DFT results

Compound, Symmetry, Case, Theory, Density of states within about 0.2 eV of the Fermi level [states/eV per atom], Spin polarisation near the Fermi level [%], Largest spin moment on one atom [μB], observed
LaMnSi2, Cmcm, +2.4% (100) biaxial strain, LAK, 0.469, -19.24, 3.462, "unstrained LaMnSi2 (Cmcm): ordered moment 2.07 μB (for Mn, 2 K, neutron powder diffraction)"